Calculated properties

When rhombohedral lanthanum gallium oxide is calculated with DFT (r2SCAN), the V/N is 11.8 Å³/atom. Measurements on it find a volume of 11.91 Å³/atom (diffraction).
We ran MS-B86bl on Ti2AlN MAX phase (-0.5% biaxial strain in the (0001) plane) and found that its V/N is 13.1 Å³/atom.
When HfSe2 [Pnma] is calculated with optB88-vdW, the V/N is 21.2 Å³/atom.
When MnCo2AuN [P4/mmm, No. 123] is calculated with hybrid DFT (HSE06), the V/N is 12.2 Å³/atom.
We ran hybrid DFT (HSE06) on VRuCoSi3 [R3m, No. 160] (-1% biaxial strain in the (0001) plane) and found that its V/N is 13.6 Å³/atom.
We ran hybrid DFT (HSE06) on MnFeZn4 [P4/mmm, No. 123] (-0.8% uniaxial strain along [100]) and found that its V/N is 14.4 Å³/atom.
When Ir2CuZn [P4mm, No. 99] is calculated with optB88-vdW, the V/N is 14.0 Å³/atom.
We ran DFT (PBEsol) on BaCa4Cd [P4/mmm, No. 123] (-3% biaxial strain in the (001) plane) and found that its V/N is 37.7 Å³/atom.
We ran DFT (r2SCAN) on Al3PAsSb [P3m1, No. 156] and found that its V/N is 24.1 Å³/atom.
When Mg2Y3Al [P-3m1, No. 164] is calculated with PET-OMAD-S (machine-learned potential), the V/N is 25.0 Å³/atom.
We ran SevenNet-l3i5 (machine-learned potential) on PtAu3 [C2/m, No. 12] (-2.4% biaxial strain in the (001) plane) and found that its V/N is 17.2 Å³/atom.